r2SCAN meta-GGA run on monoclinic ZnI2O6 (#4), +0.75% biaxial strain parallel to (001) finished: volume per atom = 14.9 Å³ per atom
DFT (PBE) run on Zn5S3SeTe (R3m), -3.6% biaxial strain in the (0001) plane finished: a-axis length = 3.852 Å, c lattice constant = 50.17 Å, ρ_calc = 4.864 g/cm3, nearest-neighbor distance averaged over all atoms = 2.375 Å, min. Zn–1NN distance = 2.321 Å, longest Zn–X distance (X = first-shell neighbor) = 2.651 Å
BLYP run on cubic K (potassium metal) (#229) (remark: doubtful: the pseudopotential, basis or grid may have caused an error) finished: bulk modulus B = 6 GPa [lab value: bulk modulus 3.2 GPa (experimental value quoted from Kittel's table)]
PET-OMAD-S (machine-learned potential) run on hexagonal TaMoC2 (#187), P = 3 GPa finished: volume per atom = 10.3 Å³ per atom
PBEsol0 run on NiBi2HfO6 (R3) finished: calculated band gap E_g = 4.90 eV
DFT (PBEsol) run on monoclinic Li2CdGeO4 (#12) finished: effective mass of electrons = 0.36 mₑ
r2SCAN meta-GGA run on monoclinic ZrGeSi2O8 (#12), +0.8% biaxial strain parallel to (001) finished: orientationally averaged effective hole mass (harmonic average) = 1.522 mₑ, energy relative to the unstrained structure = 1.453 meV/atom, average in-plane stress (tensile positive) = 3.457 GPa
DFT (PBE) run on monoclinic LaAlTa2Se8 (#5) (remark: doubtful: the gap is so narrow that the bands may be inverted) finished: effective mass of electrons = 0.89 mₑ